Computed values

* ordered MoReS$_{2.5}$Se$_{1.5}$ (Cm), +1.2% biaxial strain parallel to (100): PBE+D3(BJ) length of lattice vector a 25.15 Å, cell parameter along the b axis 3.194 Å, lattice parameter c 5.564 Å, D$_{calc}$ 7.313 g/cc, mean nearest-neighbour distance 2.425 Å, minimum first-shell coordination distance d$_{min}$ of Se 2.505 Å
* ordered Zr$_{0.2}$Ti$_{0.8}$N (Immm): DFT (r2SCAN) maximum first-shell bond length around nitrogen 2.228 Å
* rock-salt GeS (Fm$\bar{3}$m): DFT-PBE mean atomic volume 20.0 Å^3/atom [experiment: GeS (Pnma): volume 20.48 Å³/atom (diffraction)]
* ordered Cd$_{0.5}$Mg$_{0.5}$S$_{0.75}$Te$_{0.25}$ (Pmmm), under 2 GPa pressure: AM05 mean atomic volume 20.6 Å^3/atom
* TlGaPAs (Pmm2): PET-OMat-S (machine-learned potential) ΔH$_f$ -0.07 eV/atom
* CuAlBr$_4$ (Cmmm): r²SCAN+D3(BJ) theoretical smallest direct gap 0.956 eV [experiment: CuAlBr4 (P-42c): optical gap 4.39 eV (powder, diffuse reflectance onset)]
* HgZnSe2 (P3m1): DFT-PBEsol wavenumber of the lowest-lying optical phonon at the Brillouin zone centre (negative if imaginary) 28.65 cm-1
* MoReS$_3$Se (Pmm2), uniaxially strained by -0.8% along [010]: rev-vdW-DF2 mean atomic volume 18.1 Å^3/atom
* chalcopyrite CdGeP2 (I-42d), +1.5% uniaxial strain along [100]: DFT (r2SCAN) theoretical band gap 1.19 eV [experiment: unstrained CdGeP2 (I-42d): band gap 1.8 eV]
* antifluorite K$_2$Se: DFT-PBEsol (remark: doubtful) reciprocal of the direction-averaged inverse hole effective mass 2.850 m0
* ordered Mo$_{0.5}$W$_{0.5}$Te$_2$ (P$\bar{6}$m2): GW (G0W0@PBE) theoretical smallest direct gap 1.264 eV
* CdZnHg2Te4 (P-42m), +3% uniaxial strain along [001]: DFT (LDA) wavenumber of the lowest-lying optical phonon at the Brillouin zone centre (negative if imaginary) 22.16 cm-1
* ordered GaTe$_{0.75}$S$_{0.25}$ (P3m1), -1% biaxial strain parallel to (0001): PBE+D3(BJ) mean atomic volume 27.4 Å^3/atom
* CuAu-ordered Al$_{0.5}$Ga$_{0.5}$N: DFT-PBEsol mean atomic volume 10.9 Å^3/atom
* Cs$_2$Fe$_3$TiF$_{12}$ (C2/m): DFT (r2SCAN) magnetic moment per atom 0.22 Bohr magnetons per atom
* Pd$_3$Fe (Pmmn): DFT-PBE density of electronic states g(E) within roughly 0.2 eV on either side of the Fermi level 0.659 states/eV per atom, spin polarisation in the vicinity of the Fermi level -50.15 %, max. atomic spin moment m$_s$ 3.255 μB, relative total energy (Pm$\bar{3}$m phase taken as zero) 3.32 meV/atom [experiment: Pd3Fe (Pm-3m): ordered moment 2.86 μB (for Fe, ordered alloy, neutron diffraction)]
* Co$_3$NiSi$_8$ (Cmmm), -0.5% biaxial strain parallel to (001): DFT (LDA) maximum first-shell bond length around cobalt 2.290 Å, lattice strain perpendicular to the (001) planes 0.447 %
* Mo4FeCoB4 (P4/m), +2% biaxial strain in the (110) plane: DFT (LDA) magnetic moment per atom 0.21 Bohr magnetons per atom
* CdSnO$_3$ (C2/m), -1% biaxial strain parallel to (010): SevenNet-l3i5 (machine-learned potential) mean atomic volume 14.3 Å^3/atom
* hexagonal NbSi$_2$, -1.2% biaxial strain parallel to (0001): DFT (r2SCAN) density of electronic states g(E) within roughly 0.2 eV on either side of the Fermi level 0.369 states/eV per atom, E(ε) − E(0) 5.946 meV/atom, mean biaxial stress (tension positive) -5.371 GPa
* V2H (C2/m), -1.5% biaxial strain in the (001) plane: DFT-PBE length of lattice vector a 4.376 Å, cell parameter along the b axis 2.912 Å, lattice parameter c 4.534 Å, D$_{calc}$ 5.961 g/cc, mean nearest-neighbour distance 1.799 Å, minimum first-shell coordination distance d$_{min}$ of H 1.799 Å [experiment: V2H (C2/m): a = 4.457, b = 3.002, c = 4.476 Å (powder, 300 K, on the paper's own axes)]
* Mn$_2$Co$_4$TlGa (R$\bar{3}$m): DFT-PBE length of lattice vector a 4.145 Å, lattice parameter c 20.64 Å, D$_{calc}$ 10.05 g/cc, mean nearest-neighbour distance 2.446 Å
* Sr2PbZrO6 (P4/mmm): WC theoretical band gap 0.74 eV
* ordered Sr$_{0.5}$Ca$_{0.5}$RuO$_3$ (Amm2), uniaxially strained by +0.8% along [001]: AM05 (remark: doubtful) magnetic moment per atom 0.00 Bohr magnetons per atom